DFT results

Nb2Pd [No. 69], ε_biax = -0.5% in the (100) plane | r2SCAN+rVV10 | D(E) averaged from about 0.2 eV below to about 0.2 eV above E_F: 0.664 states/eV per atom | mean Fermi velocity ⟨v_F⟩: 5.317 10⁵ m/s | strain energy: 0.435 meV per atom | mean biaxial stress (tension positive): -0.834 GPa
rock-salt CaSe, uniaxial [111] strain of +0.5% | r²SCAN | strain energy: 0.132 meV per atom | tension-positive uniaxial stress: 0.375 GPa
RbAuO2 [Cmcm] | HSE06+BSE | binding energy E_bind of the lowest momentum-direct exciton: 2.369 eV
Sr2CP2ClBr [No. 8] | PBEsol | atomic volume: 27.2 Å^3/atom
SiTeS [No. 24] | PBEsol (remark: doubtful) | one-third of the trace of the high-frequency dielectric tensor: 7.668 | isotropic average of the lattice thermal conductivity tensor at 300 K: 2.263 W/(m·K) | isotopically pure lattice thermal conductivity κ_pure at 300 K, averaged over x, y and z: 2.304 W/(m·K) | zero-frequency electronic refractive index (directional average): 2.769
WNb5 [No. 65] | PBEsol | atomic volume: 17.1 Å^3/atom
BaSrSc2S6 [No. 8] | r²SCAN (remark: doubtful) | conduction-band effective mass: 0.88 m₀
YPdSi2 [No. 166], constrained to the YPdGe2 lattice | r²SCAN | electron-phonon resistivity at 300 K: 31.5 μΩ cm
BiCuO2 [No. 194] | HSE06 | calculated band gap: 1.50 eV
cubic BaF2 [No. 225], ε_biax = -0.8% in the (110) plane | PBEsol | atomic volume: 19.4 Å^3/atom; vs experiment: unstrained BaF2 (Fm-3m): volume = 19.86 Å³/atom (diffraction)
La2ZnGa [P4/mmm] | PET-OMat-S (machine-learned potential) (remark: without LO-TO splitting) | ω_max(Γ): 115 cm⁻¹
Cs2Li4PSb [Pmm2] | PBEsol+D4 | calculated min. direct gap: 0.752 eV